DFT results

| crystal | symmetry | case | lab value | theory | remark | result |
|---|---|---|---|---|---|---|
| LaNa2BiS4 | P2/m | - | - | MACE-MPA-0 (machine-learned potential) | - | Hill shear modulus 21.32 GPa; Hill Young's modulus EH 53.70 GPa; Poisson's ratio νH in the Hill approximation 0.260; vL (polycrystal) 3.918 km s⁻¹; aggregate shear-wave velocity VS 2.232 km s⁻¹; θD from the mean sound velocity 251.5 K |
| cubic inverse perovskite Ca3GeO | - | (001)-plane biaxial strain: +2% | unstrained Ca3GeO (Pm-3m): volume 21.14 Å³/atom (diffraction) | PBEsol | - | cell volume per atom 21.1 A^3/atom |
| Sr2CrTaO6 | P4/mcc | - | - | PBEsol | not the ground state; doubtful: the gap is so narrow that the bands may be inverted | harmonic average of the effective mass of holes over crystal directions 1.960 m₀ |
| Co6ZnGe | P4/mmm | ferromagnetic | - | PBEsol | - | magnetic moment per atom 1.01 μB per atom |
| MoRu3 | Pmm2 | - | - | LDA | - | N(E) within ~0.2 eV of EF 0.918 states/eV per atom; avg. Fermi velocity vF 4.537 10⁵ m/s |
| W6PtAl | Pm-3 | - | - | r²SCAN | - | vL (polycrystal) 5.310 km s⁻¹; aggregate shear-wave velocity VS 2.918 km s⁻¹; θD from the mean sound velocity 387.7 K |
| purple plague (AuAl2) | Fm-3m | +2% strain along [110], no Poisson relaxation | - | LDA | - | N(E) within ~0.2 eV of EF 0.296 states/eV per atom; avg. Fermi velocity vF 11.22 10⁵ m/s |
| Cu3TeF8 | C222 | - | - | PBEsol | - | magnetic moment per atom 0.08 μB per atom |
| HfTa2VO8 | C222 | at 9 GPa | - | r²SCAN | - | cell volume per atom 12.4 A^3/atom |
| CuAuAl2Se4 | I-4 | at 2 GPa | - | HSEsol | - | calculated band gap 1.79 eV |
| SNF | P-421c | at 1 GPa | - | GW (G0W0 from r2SCAN) | - | E_onset (α = 10 μm⁻¹) 6.561 eV; 589 nm reflectivity 8.258 %; refractive index at a wavelength of 589 nm 1.806; extinction coefficient κ (λ = 589 nm) 0.000; refractive index at a wavelength of 193 nm 2.389; extinction coefficient κ (λ = 193 nm) 0.099 |
| Zn2SSe | Pm | - | - | PBEsol+D3(BJ) | doubtful: it includes the strain energy of another functional's geometry | enthalpy of formation -0.72 eV atom⁻¹ |
| CsRbLi2Cd2Te4 | C222 | - | - | r²SCAN | - | harmonic average of the effective mass of holes over crystal directions 0.591 m₀; Hill shear modulus 11.25 GPa; Hill Young's modulus EH 28.35 GPa; Poisson's ratio νH in the Hill approximation 0.260; vL (polycrystal) 2.696 km s⁻¹ |
| Pd2Cu13 | P-1 | - | - | PBEsol | - | N(E) within ~0.4 eV of EF 0.325 states/eV per atom |
| MoTa2Se4 | C2/m | - | - | PBEsol | - | N(E) within ~0.2 eV of EF 0.538 states/eV per atom |
| Ca2CrNbO6 | C2/m | - | - | HSE06 | - | highest spin moment of any atom 2.812 μB |
| B5AlP5As | P3m1 | uniaxially strained by -1.5% along [11-20] | - | MGGAC | doubtful: so small a gap may close between the k-points | calculated band gap 0.06 eV |
| AuTaS3 | Cmcm | at 4 GPa | - | r²SCAN | - | unit-cell parameter a 3.346 Å; unit cell dimension b 14.10 Å; unit cell dimension c 7.596 Å; crystal density 8.790 g/cc; mean nearest-neighbour (NN) spacing 2.437 Å; d_min(S–first shell) 2.341 Å |
| CdZn3Se3Te | Imm2 | - | - | r²SCAN | - | harmonic average of the effective mass of holes over crystal directions 0.273 m₀; relative energy E_rel (reference: R3m ordering) 2.876 meV/atom |
| LuMnRuGe2 | I-4m2 | - | - | PBEsol | - | cell volume per atom 16.4 A^3/atom |
| Ge6SSe3Te2 | P3m1 | (0001)-plane biaxial strain: +2% | - | HSE06 | doubtful | harmonic average of the effective mass of holes over crystal directions 0.162 m₀ |
| KTlI2 | R-3m | at 4 GPa | - | vdW-DF-cx | - | electron effective mass m* 0.71 m₀ |
| Bi2Te3-type indium(III) telluride | - | under +2.25% shear between [1-100] and [11-20] | - | r2SCAN+D3(BJ) | - | N(E) within ~0.2 eV of EF 0.229 states/eV per atom; total energy per atom referenced to zero strain 1.166 meV/atom; shear stress 0.545 GPa |
| LuNiC2 | P4/nmm | - | LuNiC2 (monoclinic CDW superstructure, Cm): Debye temperature 500 K (single crystal, calorimetric, low temperature specific heat) | r²SCAN | - | elastic stiffness c33 401.5 GPa; elastic stiffness c44 79.28 GPa; Poisson's ratio νH in the Hill approximation 0.273; vL (polycrystal) 5.777 km s⁻¹; aggregate shear-wave velocity VS 3.230 km s⁻¹; θD from the mean sound velocity 483.4 K |